Computed values

Within DFT-PBEsol, CoRu (space group P3m1) is found to have a unit-cell edge length a of 2.617 Å and a unit-cell parameter c of 20.17 Å.
The Zn_Cu defect (4-fold site) in AuCu3La2As4 (space group C222) (1 out of 9) was studied in DFT-r2SCAN, where its unit-cell edge length a equals 6.342 Å, its unit-cell parameter b equals 6.326 Å, its unit-cell parameter c equals 9.691 Å, its mean dopant-site bond length (CN = 4) equals 2.674 Å and its relative change in volume per atom equals 0.851 %.
The Zn_Mn defect in B2 MnNi (space group Pm-3m) (x_Zn = 25%) was studied in DFT-PBEsol, where its unit-cell edge length a equals 2.858 Å, its mean dopant-site bond length (CN = 8) equals 2.475 Å and its relative change in volume per atom equals -1.145 %.
Within DFT-r2SCAN, the Ge_Bi defect in BiAgMg (space group P4/nmm) (1 out of 8) is found to have a unit-cell edge length a of 4.471 Å, a unit-cell parameter c of 6.881 Å, a mean dopant-site bond length (CN = 9) of 2.888 Å and a relative change in volume per atom of -2.580 %.
Within DFT-r2SCAN, MnRb2Cl5Br (space group I4mm) is found to have a unit-cell edge length a of 7.094 Å and a unit-cell parameter c of 9.925 Å.
Within DFT-r2SCAN, the Ga_Al defect in AlCr2ScS6 (space group R3) (1 out of 4) is found to have a unit-cell edge length a of 6.142 Å, a unit-cell parameter c of 16.69 Å, a mean dopant-site bond length (CN = 6) of 2.446 Å and a relative change in volume per atom of 0.317 %.
Within DFT-r2SCAN, the B_C defect in Hf4C2AsTe (space group P-6m2) (1 out of 8) is found to have a unit-cell edge length a of 3.485 Å, a unit-cell parameter c of 12.77 Å, a mean dopant-site bond length (CN = 6) of 2.372 Å and a relative change in volume per atom of 0.829 %.
Within DFT-PBEsol, the As_Sc defect in thortveitite-type scandium disilicate (1 out of 8) is found to have a unit-cell edge length a of 6.515 Å, a unit-cell parameter b of 8.504 Å, a unit-cell parameter c of 4.671 Å, a mean dopant-site bond length (CN = 6) of 2.162 Å and a relative change in volume per atom of 0.341 %.
Within DFT-r2SCAN, IrRu3 (space group P-6m2) is found to have a unit-cell edge length a of 2.712 Å, a unit-cell parameter c of 8.582 Å, a density of 15.05 g/cm³, a mean nearest-neighbour distance of 2.639 Å and a smallest interatomic separation of 2.621 Å.
A sheet of TaOI2 was studied in DFT-r2SCAN, where its unit-cell edge length a equals 3.873 Å, its unit-cell parameter b equals 7.491 Å and its thickness d from the bottommost to the topmost atom equals 4.626 Å.
Within DFT-HSE06, the Sn_Sb defect in SrBaSbI (space group R3m) (1 out of 7) is found to have a unit-cell edge length a of 5.001 Å, a unit-cell parameter c of 24.12 Å, a mean dopant-site bond length (CN = 6) of 3.401 Å and a relative change in volume per atom of 0.642 %.
Pb5S3Te2 (space group R-3m) was studied in DFT-r2SCAN, where its unit-cell edge length a equals 4.383 Å, its unit-cell parameter c equals 53.59 Å, its density equals 7.754 g/cm³, its mean nearest-neighbour distance equals 3.076 Å and its smallest interatomic separation equals 3.009 Å.
Within DFT-PBEsol, ordered Sn0.2Ge0.8S0.8Te0.2 (space group Cm) is found to have a unit-cell edge length a of 6.746 Å, a unit-cell parameter b of 3.895 Å and a unit-cell parameter c of 16.52 Å.
Within DFT-HSE06, H substituting for O in akimotoite (MgSiO3) (space group R-3) (1 in 42) is found to have a unit-cell edge length a of 4.740 Å, a unit-cell parameter c of 13.53 Å, a mean dopant-site bond length (CN = 3) of 1.931 Å and a relative change in volume per atom of 0.593 %.
Fe2Si (diiron silicide) (space group P-3m1) was studied in DFT-PBEsol, where its unit-cell edge length a equals 3.883 Å and its unit-cell parameter c equals 4.776 Å. Measurements on it find a = 3.978, c = 5.069 Å (single crystal, single-crystal X-ray diffraction).
Within DFT-r2SCAN, ordered Ta0.25Nb0.75W0.75Mo0.25 (space group R3m) is found to have a unit-cell edge length a of 4.556 Å and a unit-cell parameter c of 22.39 Å.
Within DFT-r2SCAN, the Al_Si defect in ZnAg2SiTe4 (space group I-42m) (1 out of 5) is found to have a unit-cell edge length a of 6.069 Å, a unit-cell parameter c of 13.03 Å, a mean dopant-site bond length (CN = 4) of 2.630 Å and a relative change in volume per atom of 0.113 %.
Cr substituting for Mo (site 4 of 5) in TiNbMo5 (space group Fmm2) (10% Cr) was studied in DFT-r2SCAN, where its unit-cell edge length a equals 3.151 Å, its unit-cell parameter b equals 4.500 Å, its unit-cell parameter c equals 31.15 Å, its mean dopant-site bond length (CN = 8) equals 2.682 Å and its relative change in volume per atom equals -1.768 %.
SnIn2Ag8 (space group P-1) was studied in DFT-r2SCAN, where its unit-cell edge length a equals 4.230 Å, its unit-cell parameter b equals 6.668 Å and its unit-cell parameter c equals 7.866 Å.
Within r2SCAN+D3(BJ), Sn2HfSe6 (space group P-3m1) is found to have a unit-cell edge length a of 3.799 Å and a unit-cell parameter c of 18.70 Å.
Within DFT-r2SCAN, ordered MgIn0.8Ga0.2 (space group P4/mmm) is found to have a unit-cell edge length a of 3.203 Å and a unit-cell parameter c of 21.32 Å.
Ba2Zn2PBiO (space group P1) was studied in DFT-r2SCAN, where its unit-cell edge length a equals 4.228 Å, its unit-cell parameter b equals 6.605 Å, its unit-cell parameter c equals 7.127 Å, its density equals 6.412 g/cm³, its mean nearest-neighbour distance equals 2.435 Å and its average distance between Bi and its 3 nearest neighbours equals 2.784 Å.
Within DFT-r2SCAN, BiCu6O8 (space group Fm-3m) is found to have a unit-cell edge length a of 9.278 Å.
Cd substituting for Cu in CuHgF5 (space group C2/m) (1 in 4) was studied in DFT-r2SCAN, where its unit-cell edge length a equals 7.788 Å, its unit-cell parameter b equals 8.142 Å, its unit-cell parameter c equals 3.889 Å, its mean dopant-site bond length (CN = 6) equals 2.154 Å and its relative change in volume per atom equals 5.244 %.